[PET-MAD-S 1.6 (machine-learned potential)] cubic SrTiO3 (space group Pm-3m), -0.8% uniaxial strain along [110]: cell volume per atom = 11.9 Å³ per atom; vs experiment: unstrained SrTiO3 (Pm-3m): volume 11.91 Å³/atom (diffraction)
[GGA-PBE] rhombohedral BiAlO3, P = 2.5 GPa: cell volume per atom = 11.3 Å³ per atom
[GGA-PBE] Cd3STe2 (space group Cm): cell volume per atom = 32.7 Å³ per atom
[GGA-PBEsol] Sc4In3YN8 (space group Pm): cell volume per atom = 12.1 Å³ per atom
[PET-MAD-S 1.6 (machine-learned potential)] BaSrTiSnO6 (space group Pmmm), at 2.5 GPa: cell volume per atom = 12.9 Å³ per atom
[GGA-PBEsol] Mg3ZnS4 (space group C2/m), -1.2% biaxial strain in the (010) plane: cell volume per atom = 16.7 Å³ per atom
[SevenNet-l3i5 (machine-learned potential)] WMoMnB2 (space group Cmmm): cell volume per atom = 10.6 Å³ per atom
[GGA-PBE] ordered Sn0.25Si0.25Ge0.5 (space group P3m1), P3m1-type order, 33% pairs of dissimilar atoms: cell volume per atom = 25.8 Å³ per atom
[GGA-PBE] tetragonal zirconium oxysulfide (space group P4/nmm), under biaxial strain of +2% in the (001) plane: cell volume per atom = 14.2 Å³ per atom; vs experiment: unstrained ZrOS (P213): volume 15.40 Å³/atom (diffraction)
[MACE-MPA-0 (machine-learned potential)] CrWN2 (space group Pmm2), +2% uniaxial strain along [010]: cell volume per atom = 9.2 Å³ per atom
[GGA-PBE] ordered Hf0.2Zr0.8N (space group I4/m), under biaxial strain of +2.4% in the (100) plane: cell volume per atom = 12.5 Å³ per atom
[GGA-PBEsol] c-silicon: cell volume per atom = 20.1 Å³ per atom; vs experiment: volume 20.02 Å³/atom (diffraction)
[LDA] Ga2Ge2Se2S3 (space group P3m1): cell volume per atom = 19.3 Å³ per atom
[rVV10] iron phosphorus trisulfide (space group C2/m): cell volume per atom = 19.6 Å³ per atom; vs experiment: volume 19.57 Å³/atom (diffraction)
[GGA-PBE] Cd2OTe (space group P3m1), at 1 GPa: cell volume per atom = 24.9 Å³ per atom
[r²SCAN] ZnCd2F2Br4 (space group Immm): cell volume per atom = 27.6 Å³ per atom